DFT results

Task: estimate the r2SCAN+rVV10 result for AsP [No. 160].
Answer: cell volume per atom 27.1 Å³ per atom

Q: What does r2SCAN+rVV10 give for CdIn [No. 194]?
A: The intraband plasma frequency for a-axis polarisation is 7.86 eV, the ωp (E ∥ b) is 7.86 eV, the Drude plasma frequency for E ∥ c is 7.42 eV and the plasma frequency maximized over polarization directions is 7.86 eV.

Task: estimate the DFT (r2SCAN) result for Sc3Os3Ge2B [No. 174].
Answer: cell volume per atom 15.1 Å³ per atom

Task: estimate the DFT (r2SCAN) result for Ca6HfO8 [No. 225].
Answer: proportion of the positive part of the thermal expansion coefficient α at 300 K cancelled by phonons with Grüneisen parameter γ < 0, from the r2SCAN functional 0.00 % and αV/3 at 300 K (r2SCAN, full QHA) 11.6 ppm/°C

Q: What does DFT (r2SCAN) give for the (001) facet of Ag2ScInS4 [No. 74]?
A: The surface formation energy is 0.42 J m-2.

When LaZn2 (Imma) is measured, the formation enthalpy is -101.1 kJ/mol (powder, 298 K, solution calorimetry in liquid tin).
Q: What does DFT (r2SCAN) give for LaZn2 [No. 194]?
A: The heat of formation is -0.35 eV per atom.

Q: What does DFT-PBEsol give for the (01-12) surface of ZnTiN2 [P3m1]?
A: The surface formation energy is 1.36 J m-2.

Task: estimate the DFT (r2SCAN) result for MgTi3Pt4Ge4 [No. 215].
Answer: heat of formation -0.84 eV per atom